Computed values

Q: What does r2SCAN+D3(BJ) give for HfSSe in No. 156 ((0001) biaxial strain, ε = +3%)?
A: The volume is 24.7 A^3/atom.

When HfLaNO2 (Pnma) at ambient pressure is measured, the band gap is 3.35 eV.
Task: estimate the GGA-PBEsol result for HfLaNO2 in No. 51 (at a pressure of 6 GPa).
Answer: calculated VBM–CBM gap 1.27 eV

Task: estimate the PBEsol+D3(BJ) result for hexagonal GaTe in No. 194.
Answer: average DOS within approximately ±0.2 eV of the Fermi level 0.038 states/eV per atom

Q: What does GGA-PBEsol give for Fe5Pt2 in C2/m?
A: The heat of formation is 0.00 eV atom⁻¹.

Task: estimate the PET-OMAD-S+D3(BJ) (machine-learned potential) result for GeN4Si2 in No. 6 (uniaxial strain ε = -3% along [001]).
Answer: volume 10.8 A^3/atom

Q: What does GW (G0W0@PBEsol) give for AsGaInP in No. 160 ((0001) biaxial strain, ε = +1.5%) (remark: doubtful: the gap is so narrow that the bands may be crossed or inverted)?
A: The calculated lowest direct bandgap is 0.083 eV.

Q: What does MEAM (force field) give for Fe3Mn in No. 123 ((110) biaxial strain, ε = -2%)?
A: The strain energy per atom is 6.081 meV atom⁻¹ and the mean biaxial stress (tension positive) is -3.897 GPa.

Task: estimate the GGA-PBE result for O4TiW in No. 65.
Answer: softest optical mode frequency at q = 0 (negative if unstable) 148.1 1/cm